Computed values

## half-Heusler ScNiBi in F-43m
r²SCAN+rVV10 results
B0: 103 GPa

## Zn2TiO4 in P4322, No. 95
r2SCAN results
mean atomic volume: 10.8 Å3/atom
experimental value: volume 10.81 Å³/atom (diffraction)

## Sm4Co3Ga16 in P4/mmm, No. 123
r2SCAN results
formation energy per atom: -0.52 eV atom⁻¹

## Cr3GaN in P-4m2, (111) surface
r2SCAN results
work function: 4.87 eV

## baryte (BaSO4), (101) slab
r2SCAN results
surface energy γ: 0.53 J m-2

## Hf6Co8Be15 in R3m, No. 160
r2SCAN results
maximum magnetic moment on an individual atom: 1.87 μB
magnetization: 0.00 T
abs(P(EF)): 0.00 %
magnetic energy difference ΔE = E_other − EFM (lowest-energy other order): -8 meV per magnetic atom

## half-Heusler VCoSb, (110) slab
r2SCAN results
surface energy γ: 1.24 J m-2

## rock-salt YN
r2SCAN results
mass per unit volume: 5.83 g/cc
energy relative to competing phases: -334 meV atom⁻¹
E_coh: 6.41 eV atom⁻¹
experimental value: density 5.89 g/cm³ (X-ray density), cohesive energy 1197 kJ/mol (heats of formation)